Simulation summary

Crystal  Symmetry  System  Functional  Remark  Result  experiment
IrAlCu2  P4mm  -  HSE  -  electronic density of states near the Fermi level (within about 0.2 eV) 0.231 states/eV per atom; mean Fermi speed 7.897 10⁵ m/s  -
NaGaSnS4  I-4, No. 82  -  GGA-PBEsol  -  hole eff. mass (directional harmonic avg.) 0.993 m_0; Hill-averaged shear modulus GH 9.93 GPa; E_VRH 25.79 GPa; single-crystal elastic constant C11 42.37 GPa; single-crystal elastic constant C12 12.01 GPa  -
LiGaSi  P63/mmc, No. 194  -  GGA-PBEsol  -  mean atomic volume 18 Å³ per atom  LiGaSi (F-43m): volume = 18.83 Å³/atom (diffraction)
ZrTe  P-6m2  -1.5% uniaxial strain along [11-20]  HSE  -  lowest q = 0 optical phonon frequency ν_opt (minus sign if imaginary) 208.6 cm^-1  -
zinc blende Sn0.5Ge0.5  -  -0.75% biaxial strain parallel to (110)  GGA-PBEsol  -  mean atomic volume 28 Å³ per atom  -
RbAg3Mg4Sb4  I4mm, No. 107  -  HSE  doubtful: it includes the strain energy of another functional's geometry  excess enthalpy over a mechanical mixture of P4/nmm RbMgSb and P4/nmm AgMgSb 58.97 meV atom⁻¹  -
W2SeSTe2  P1, No. 1  -  r2SCAN+D3(BJ)  -  hole eff. mass (directional harmonic avg.) 1.109 m_0; max. Γ phonon freq. (computed cell) 376.8 cm^-1; excess enthalpy over a mechanical mixture of Pm WSeTe and Pm WSTe 2.698 meV atom⁻¹  -
MgHg3TeSe3  Cm, No. 8  -  LDA  -  mean atomic volume 29 Å³ per atom  -
W8Al3C  P422, No. 89  -  r²SCAN  -  lowest q = 0 optical phonon frequency ν_opt (minus sign if imaginary) 78.92 cm^-1  -
TiNb2Si2C5  P3m1, No. 156  -  GGA-PBEsol  -  electronic density of states near the Fermi level (within about 0.2 eV) 0.373 states/eV per atom; Hill-averaged shear modulus GH 73.17 GPa; E_VRH 195.7 GPa; single-crystal elastic constant C11 343.2 GPa; single-crystal elastic constant C12 114.9 GPa; single-crystal elastic constant C13 127.2 GPa  -
Mo6N  P-31m  -  HSE  without LO-TO splitting  maximum zone-center phonon frequency (no LO-TO splitting) 598 cm^-1  -
GaAl2N2As  Cm, No. 8  -  r²SCAN  -  electronic density of states near the Fermi level (within about 0.2 eV) 0.030 states/eV per atom  -